First-principles data

Formula; Space group; Case; Method; Result; experimental value
HfTi2ZrN4 (hafnium titanium zirconium nitride); No. 156; -; r2SCAN meta-GGA; ρ(300 K) 24 μΩ cm; -
In7N3Sb4; R3; at 2 GPa; HSE06 hybrid DFT; electronic DOS in a window of about ±0.4 eV centered on the Fermi energy 0.180 states/eV per atom; -
intermetallic Ni2AuGa; No. 123; +2.4% biaxial strain in the (001) plane, other dimensions held; HSE12s; lowest ω_opt(Γ) (< 0 if imaginary) 81.25 cm-1; -
EuIO4Sb2; No. 123; -; DFT (PBEsol); calculated band gap 0.0 eV; -
C3GeNb3Sn; No. 25; -; rVV10; "electronic DOS in a window of about ±0.2 eV centered on the Fermi energy 0.502 states/eV per atom; Voigt–Reuss–Hill shear modulus 29.94 GPa; Young's modulus E in the Hill approximation 82.91 GPa; Poisson's ratio (Voigt–Reuss–Hill average) 0.385"; -
HfPtNiZn; F-43m; +2% biaxial strain in the (111) plane, other dimensions held; HSE06 hybrid DFT; "electronic DOS in a window of about ±0.2 eV centered on the Fermi energy 0.459 states/eV per atom; average electron speed at the Fermi level 6.488 10⁵ m/s; ΔE vs. the undeformed cell 14.35 meV atom⁻¹; ⟨σ∥⟩ (tension positive) 7.070 GPa"; -
pyrophyllite dehydroxylate (Al2O11Si4); -; -; r2SCAN+rVV10; mean atomic volume 13 Å^3/atom; volume = 13.06 Å³/atom (diffraction)
AlAsO6Sr2; No. 225; -; r2SCAN meta-GGA; Debye temperature from elastic constants 717.6 K; -